TlAlF4 (C2/c)
functional: DD-r²SCANH with spin-orbit coupling
computed band gap Eg: 6.86 eV

Ca2BeN2 (I4/mmm), start: r²SCAN
functional: G₀W₀@r²SCAN
min. Eg^dir (G0W0, r2SCAN start): 2.48 eV
G₀W₀/r²SCAN gap difference Eg(direct) − Eg(fundamental): 0.08 eV

SnI2 (P-3m1)
functional: HSE06
computed smallest direct gap: 2.33 eV
experiment: SnI2 (layered 2H-PbI2 type (1T) monolayer, P-3m1): band gap 2.94 eV (monolayer, film, scanning tunnelling spectroscopy)

Fe2SiO4F (P-1)
functional: r²SCAN+U
mass density: 3.93 g/cm3
signed distance to the hull of all other phases (positive above): 52 meV atom⁻¹

BeB2O4 (I-42d)
functional: PBE
volume per atom: 6.7 Å³/atom

CsLa2Br5 (I4/mcm)
functional: HSE06+D3
computed band gap Eg: 0.78 eV

Sr2CuPdO4 (I-42m)
functional: PBE
volume per atom: 14.1 Å³/atom

KMg2Cd2P3 (R-3m)
functional: r²SCAN+rVV10
computed band gap Eg: 1.05 eV